Simulation summary

When Heusler TiCo2Sn is calculated with DFT-PBE (remark: doubtful), the formation energy is -0.38 eV per atom. Experiment gives it a formation enthalpy of -154 kJ/mol (powder, 298 K, high-temperature direct synthesis calorimetry). We ran DFT-PBEsol on the sodium iron nickel oxide Na3Fe3NiO8 in R-3m (remark: doubtful) and found that its formation energy is -1.42 eV per atom. When HfTaVSi6 in P2 is calculated with PW91 (remark: doubtful: it includes the strain energy of another functional's geometry), the formation energy is -0.43 eV per atom. When WHfMo2S8 in P-6m2 is calculated with rev-vdW-DF2, the formation energy is -1.08 eV per atom. When GaCuS2 in P3m1 is calculated with WC, the formation energy is -0.51 eV per atom. We ran DFT-PBEsol on the barium calcium tin oxide BaCaSn2O6 in Pm and found that its formation energy is -2.24 eV per atom. When HfTe2 in Fd-3m is calculated with DFT-PBEsol, the formation energy is -0.78 eV per atom. When Mg2ZrSiO6 in Pmm2 is calculated with PW91 (remark: doubtful: it includes the strain energy of another functional's geometry), the formation energy is -2.70 eV per atom. When the titanium niobium vanadium oxide Ti2NbVO8 in C2/m is calculated with DFT-PBE, the formation energy is -2.78 eV per atom. We ran r²SCAN+rVV10 on La2BiAl3O9 in P-3m1 (remark: doubtful: it includes the strain energy of another functional's geometry) and found that its formation energy is -3.29 eV per atom. We ran SCAN on CuPt-ordered GaP0.5As0.5 (remark: doubtful: it includes the strain energy of another functional's geometry) and found that its formation energy is -0.41 eV per atom. We ran PET-OMat-S (machine-learned potential) on GaBP2 in P-4m2 and found that its formation energy is -0.20 eV per atom. We ran vdW-DF-cx on PtMoSe2Te2 in Pm and found that its formation energy is -0.14 eV per atom. We ran MACE-MPA-0 (machine-learned potential) on LaAsAl2O6 in R32 and found that its formation energy is -2.64 eV per atom. We ran DFT-r2SCAN on the Ca-In compound CaIn2 in P6_3/mmc and found that its formation energy is -0.59 eV per atom. When Zn3InAlO6 in R3m is calculated with DFT (LDA) (remark: doubtful: it includes the strain energy of another functional's geometry), the formation energy is -1.83 eV per atom.